With HSE06+D3, we obtain for monoclinic GeAsS3F (C2/m) a calculated smallest direct gap of 3.16 eV and a crystallographic density Dx of 3.29 g/cc.

With hybrid DFT (HSE06), we obtain for ZnTiN2 (Pna21) a calculated smallest direct gap of 4.05 eV, a crystallographic density Dx of 4.89 g/cc and an E_hull (compound itself excluded from the hull) of -30 meV atom⁻¹.

Calculations on orthorhombic aluminium oxyfluoride (Pnma) with hybrid DFT (HSE06) yield a calculated smallest direct gap of 7.84 eV.

With hybrid DFT (HSE06), we obtain for triclinic TeSeO5 (P-1) a calculated smallest direct gap of 3.57 eV.

With hybrid DFT (HSE06), we obtain for trigonal LiSr4BiTe3 (P-3m1) a calculated smallest direct gap of 2.10 eV and a calculated energy gap including spin-orbit interaction of 0.66 eV.

Calculations on orthorhombic HfGe2O6 (Pbcn) with hybrid DFT (HSE06) yield a calculated smallest direct gap of 4.89 eV.

Calculations on LiP3H2 (P6122) with HSEsol yield a calculated smallest direct gap of 2.67 eV, a crystallographic density Dx of 1.67 g/cc and an E_hull (compound itself excluded from the hull) of 37 meV atom⁻¹.

Calculations on tetragonal Nb4Pt5Sn5 (I-4) with DFT (r2SCAN) yield a calculated smallest direct gap of 1.29 eV.

With hybrid DFT (HSE06), we obtain for triclinic Na2Mg4GaAlTe8 (P1) a calculated smallest direct gap of 2.53 eV and a calculated energy gap including spin-orbit interaction of 2.30 eV.

Calculations on cubic BiRhS (P213) with hybrid DFT (HSE06) yield a calculated smallest direct gap of 1.32 eV and a calculated energy gap including spin-orbit interaction of 0.75 eV.

Calculations on Rb2NaLi4SbTe2 (I4/mmm) with HSE06+D3 yield a calculated smallest direct gap of 2.60 eV, a calculated energy gap including spin-orbit interaction of 2.38 eV, a crystallographic density Dx of 4.02 g/cc and an E_hull (compound itself excluded from the hull) of 15 meV atom⁻¹.

Calculations on Li4HgCdSn2S8 (Pm) with hybrid DFT (HSE06) yield a calculated smallest direct gap of 2.80 eV and a calculated energy gap including spin-orbit interaction of 2.78 eV.

Calculations on Hg2SiO4 (Fddd) with hybrid DFT (HSE06) yield a calculated smallest direct gap of 3.23 eV, a calculated energy gap including spin-orbit interaction of 3.24 eV, a crystallographic density Dx of 7.76 g/cc and an E_hull (compound itself excluded from the hull) of 8 meV atom⁻¹.

With hybrid DFT (HSE06), we obtain for KZr2N3 (P-3m1) a calculated smallest direct gap of 3.31 eV and a calculated energy gap including spin-orbit interaction of 2.64 eV.

Calculations on trigonal InGa2F9 (P-3c1) with DFT (r2SCAN) yield a calculated smallest direct gap of 5.74 eV.

With hybrid DFT (HSE06), we obtain for tetragonal GaAl2N3 (I-4m2) a calculated smallest direct gap of 4.56 eV. In experiments on GaAl2N3 (alloy, P63mc), the band gap is 4.87 eV (film, optical transmittance and reflectance).